First-principles data

compound, space group, system, observed, theory, remark, result
ordered MgTe0.5S0.5, P-4m2, -, -, PBE, -, atomic volume 28.4 Å^3/atom
MnFe2Ni3, P2/m, -0.75% biaxial strain in the (001) plane, -, MEAM (force field), -, atomic volume 11.5 Å^3/atom
ordered Ge0.125Si0.875, I-42m, -, -, PBE, -, a-axis lattice constant 5.508 Å; unit-cell parameter c 11.02 Å; density ρ 2.675 g/cm^3; average distance from each atom to its closest neighbor 2.376 Å; distance from germanium to the closest atom in its first coordination shell 2.423 Å; longest Ge–X distance (X = first-shell neighbor) 2.423 Å
MoSiC2, P3m1, +1.5% biaxial strain in the (0001) plane, -, revTPSS, -, N(E) within ~0.2 eV of EF 0.420 states/eV per atom
33R-SiC, R3m, +1.5% uniaxial strain along [11-20], -, PBEsol, -, strain energy per atom 3.251 meV/atom; uniaxial stress (tension positive) 6.699 GPa
matlockite-type PbFBr, -, -, volume 22.10 Å³/atom (diffraction), r2SCAN, doubtful, atomic volume 22.5 Å^3/atom
Al2O3 (aluminium oxide), R3m, -, Al2O3 (R-3c): volume 8.50 Å³/atom (diffraction), PBEsol, -, atomic volume 9.1 Å^3/atom
ordered SnS1.5Se0.5, P3m1, -, -, rev-vdW-DF2, -, heat of formation -0.46 eV/atom
SrBaRu2O6, Fm-3m, at 8 GPa, -, PBEsol, -, calculated energy band gap 0.00 eV
CoPt4Ni3, P4mm, -, -, PET-OMat-S (machine-learned potential), -, heat of formation -0.05 eV/atom
SnO2 (stannic oxide), P6222, -, SnO2 (P42/mnm): electron mass 0.3 m_e (density-of-states), PBEsol, -, me* 0.40 m₀
ordered Sn0.2Si0.8C, P3m1, -, -, GFN1-xTB (tight binding), -, bulk modulus K 199 GPa
Ta2HfSi6, C222, -, -, PET-OMAD-S (machine-learned potential), -, Voigt–Reuss–Hill shear modulus 116.1 GPa; Hill-averaged Young's modulus 281.7 GPa
In2Al5P7, R3m, on the lattice of In2Ga5P7, -, PBEsol, -, me* 0.35 m₀
TaInS2, P63/mmc, -, -, PBEsol, -, N(E) within ~0.2 eV of EF 0.361 states/eV per atom
CoPt2Ni, P3m1, +1.5% biaxial strain in the (0001) plane, -, PBEsol, -, atomic volume 13.3 Å^3/atom